DFT results

| compound | space group | case | theory | remark | result | observed |
|---|---|---|---|---|---|---|
| TiRh2Cu | P4/mmm | - | r²SCAN+SOC | - | formation energy from the elements -0.58 eV per atom | - |
| Au₃VSe₄ | P4̄3m, No. 215 | - | PBEsol | - | lowest optical phonon frequency at Γ (imaginary shown as negative) 32.09 cm⁻¹; ne − no 0.000 | - |
| MnZn₅ | Cmmm, No. 65 | - | PBEsol+DMFT | - | largest screened d-shell local moment in the paramagnetic phase 2.662 μ_B; maximum equal-time d-shell moment 2.965 μ_B | - |
| Lu2MnCo2 | Immm | - | PBEsol | - | magnetic moment per atom 0.51 μ_B/atom | - |
| ordered RuAl₂.₂₅In₀.₇₅ | P2/m, No. 10 | - | PBEsol+DMFT | - | largest screened d-shell local moment in the paramagnetic phase 0.056 μ_B; maximum equal-time d-shell moment 1.375 μ_B; quasiparticle mass enhancement 1.056 | - |
| CdAg | I4₁/amd, No. 141 | on the lattice of AuAg | LDA | - | theoretical energy band gap 0.00 eV | unstrained CdAg (Pm-3m): band gap = 0 eV (metallic, no gap) |
| CsVOBrCl₃ | P1, No. 1 | - | r2SCAN | - | atomic volume 29.1 Å³/atom | - |
| VCu₃ | Pm3̄m, No. 221 | - | HSE06 | - | bulk modulus K 113 GPa | - |
| Ca2CN2BrI | Cm | - | r2SCAN | doubtful: two programs disagree under PBEsol | cell parameter along the c axis 8.951 angstrom | - |
| Au4ZnGe2 | P4/mmm | - | vdW-DF3-opt2 | - | theoretical energy band gap 0.00 eV | - |
| SeO2 | Pmc21 | +3% uniaxial strain along [010] | HSE06+D3 | without LO-TO splitting | maximum zone-center phonon frequency (no LO-TO splitting) 960 cm⁻¹ | - |
| Pb₂MgSSe₂ | Imm2, No. 44 | -0.75% uniaxial strain along [100] | r2SCAN | without LO-TO splitting | maximum zone-center phonon frequency (no LO-TO splitting) 221 cm⁻¹ | - |
| ZrO2 | P42/nmc | - | PBEsol | - | theoretical energy band gap 3.98 eV | band gap = 5.8 eV (tetragonal) |
| Ti₃Al (trititanium aluminide) | I4/mmm, No. 139 | - | PBEsol | - | atomic volume 16.1 Å³/atom | Ti3Al (P63/mmc): volume = 16.72 Å³/atom (300 K, diffraction) |
| V₂S₃ (vanadium(III) sulfide) | R3̄c, No. 167 | - | LDA | - | atomic volume 14.6 Å³/atom | - |
| ScCdNi₄ | F4̄3m, No. 216 | - | r²SCAN+rVV10 | - | atomic volume 13.0 Å³/atom | - |
| TiRh₅ | Cmmm, No. 65 | - | LDA | - | formation energy from the elements -0.43 eV per atom | - |
| Hf4CN | Cmmm | - | SevenNet-0 (machine-learned potential) | - | formation energy from the elements -1.00 eV per atom | - |
| ScCu₃ | Fm3̄m, No. 225 | - | PBEsol | - | atomic volume 13.7 Å³/atom | - |
| AuAlSeTe | I212121 | - | r2SCAN | doubtful | mean clamped-ion dielectric constant 9.134; directionally averaged long-wavelength refractive index 3.022 | - |
| AgNi₂AlO₄ | I4̄2m, No. 121 | +1.2% biaxial strain in the (110) plane | r2SCAN | - | lowest optical phonon frequency at Γ (imaginary shown as negative) 57.84 cm⁻¹ | - |
| MgGa₂GeN₄ | I4̄2m, No. 121 | -0.5% uniaxial strain along [001] | BEEF-vdW | without LO-TO splitting | maximum zone-center phonon frequency (no LO-TO splitting) 677 cm⁻¹ | - |
| SrYPb₄ | I4̄m2, No. 119 | - | r²SCAN+SOC | - | average DOS within approximately ±0.2 eV of the Fermi level 0.529 states/eV per atom | - |
| PbHg3Se2Te2 | Cm | - | LDA | doubtful: the gap is so narrow that the bands may be crossed or inverted | theoretical energy band gap 0.05 eV | - |